At the HSE level, CsCl-type MnRh shows a density of states within about 0.2 eV of the Fermi energy of 0.467 states/eV per atom, an electron spin polarization in an energy window around EF of 6.65 % and a largest local magnetic moment (spin contribution) of 4.310 Bohr magnetons. As measured, MnRh (tetragonal CuAu (L1_0) type, P4/mmm) has an ordered moment of 2.3 μB (for Mn, 77 K, neutron diffraction).
According to GGA-PBEsol, NaLiCdTiO4 (No. 82) has an elastic Debye temperature θD of 344.7 K.
According to PET-MAD-S 1.6 (machine-learned potential), SnCGeSi5 (No. 25) (sheared by +4.5% between the [001] and [010] axes) has a strain energy Es of 8.473 meV atom⁻¹ and a stress in shear of 3.169 GPa.
At the GGA-PBEsol level, zinc blende cadmium telluride (uniaxial strain ∥ [110]: +1.6%) (remark: without LO-TO splitting) shows a highest phonon wavenumber at q = 0 (without LO–TO splitting) of 141 cm⁻¹. In the lab, unstrained CdTe (F-43m) shows a highest zone-centre phonon of 141 cm⁻¹ (Raman scattering).
At the r²SCAN level, In2GaAlAs3P (No. 8) (ε_biax = -2% in the (001) plane) shows a minimum optical phonon frequency ω_min at the Γ point (imaginary modes negative) of 49.29 cm⁻¹.
According to MS-PBEl, GaB2Sb3 (No. 44) has a formation energy per atom of 0.28 eV per atom.
At the r²SCAN level, TaPd2Al (No. 65) shows a density of states within about 0.4 eV of the Fermi energy of 0.571 states/eV per atom and a largest normal-mode wavenumber at the simulation cell's Brillouin-zone center of 327.8 cm⁻¹.
At the HSE03 level, Ag2CuAl (No. 99) shows a density of states within about 0.2 eV of the Fermi energy of 0.237 states/eV per atom and an avg. Fermi velocity vF of 10.53 10⁵ m/s.
According to HSE, D019 WCo3 (P63/mmc) (-3% uniaxial strain along [0001]) has a calculated band-gap energy of 0.00 eV.
According to r²SCAN, ScRh2NiB (P4/mmm) (+3% biaxial strain in the (110) plane) has a cell volume per atom of 13.5 A^3/atom.
At the PET-MAD-S 1.6 (machine-learned potential) level, HfPtAgCu (I-4m2) (remark: without LO-TO splitting) shows a highest phonon wavenumber at q = 0 (without LO–TO splitting) of 181 cm⁻¹.
According to GGA-PBEsol, Ca4Zn3HgAs4 (No. 1) has an incompressibility of 55 GPa.
At the HSE06+D3(BJ) level, ZrSnPtS6 (P3m1) (remark: without LO-TO splitting) shows a highest phonon wavenumber at q = 0 (without LO–TO splitting) of 384 cm⁻¹.
At the SCAN level, hexagonal tungsten carbide (No. 187) (sheared by +2.25% between the [0001] and [11-20] axes) shows a density of states within about 0.2 eV of the Fermi energy of 0.137 states/eV per atom, a strain energy Es of 5.412 meV atom⁻¹ and a stress in shear of 7.487 GPa.
At the GGA-PBEsol level, Zr2TiAuN (No. 123) shows a formation energy per atom of -1.10 eV per atom.
At the PBEsol+SOC level, Mn3Rh (No. 221) (ε_biax = +2.25% in the (001) plane) shows a density of states within about 0.2 eV of the Fermi energy of 1.459 states/eV per atom, a largest local magnetic moment (spin contribution) of 0.585 Bohr magnetons and a magnitude of the largest atomic orbital magnetic moment of 0.009 Bohr magnetons. Experimentally, unstrained Mn3Rh (phase not stated) has an ordered moment of 3.6 μB (for Mn, 77 K, neutron diffraction).
At the SevenNet-l3i5+D3(BJ) (machine-learned potential) level, LiSb3O4Br2 (No. 38) shows an incompressibility of 55 GPa.
According to GGA-PBEsol, Sc2AlGa (No. 123) has an elastic Debye temperature θD of 381.4 K.
According to HSE, CuInTe2 (I-42d) has a cell volume per atom of 30.6 A^3/atom. As measured, it has a volume of 29.33 Å³/atom (diffraction).
At the r²SCAN level, GdNbO4 (I41/amd) shows a largest local magnetic moment (spin contribution) of 6.932 Bohr magnetons.
According to LC-ωPBE, CsRbSr2P2 (No. 99) has a calculated lowest direct bandgap of 6.599 eV.
At the GGA-PBEsol level, In4AsN3 (Pm-3m) (remark: doubtful: the cell and its end members may not have kept one structure) shows a formation energy referenced to the Fm-3m phases of InN and InAs of 396.8 meV atom⁻¹.
According to r2SCAN+SOC, Cu2MgSiSeTe3 (Cm) (remark: doubtful: it includes the strain energy of another functional's geometry) has a formation energy per atom of -0.40 eV per atom.
According to HSE, Ti4ZnInP2 (No. 187) (remark: without LO-TO splitting) has a highest phonon wavenumber at q = 0 (without LO–TO splitting) of 434 cm⁻¹.
At the mBEEF level, ZrTiB4 (No. 191) shows a cell volume per atom of 9.3 A^3/atom.
At the LDA level, half-Heusler yttrium platinum antimonide shows a cell volume per atom of 22.6 A^3/atom. Experiment gives it a volume of 23.05 Å³/atom (diffraction).
At the PET-OMat-S (machine-learned potential) level, InGa4Sb3Te3 (No. 25) shows a cell volume per atom of 33.3 A^3/atom.
According to PET-MAD-S 1.6 (machine-learned potential), Li2SiF6 (P-31m) (remark: without LO-TO splitting) has a highest phonon wavenumber at q = 0 (without LO–TO splitting) of 692 cm⁻¹.
According to GGA-PBEsol, TaNbW2Mo8 (P-1) has a formation energy per atom of -0.08 eV per atom.
According to GGA-PBEsol, Co3Al2Ge2 (Immm) (-0.5% biaxial strain in the (100) plane) has a cell volume per atom of 12.6 A^3/atom.
According to r²SCAN, Au2HgSiSSe3 (No. 8) has an a-axis lattice constant of 8.804 angstrom, a lattice constant b of 7.926 angstrom, a unit cell dimension c of 7.280 angstrom, a ρ_calc of 7.288 g/cc, a nearest-neighbor distance averaged over all atoms of 2.319 angstrom and a β (conventional cell) of 126.9 °.
According to GGA-PBEsol, KGaSiSeS3 (No. 1) has an incompressibility of 24 GPa.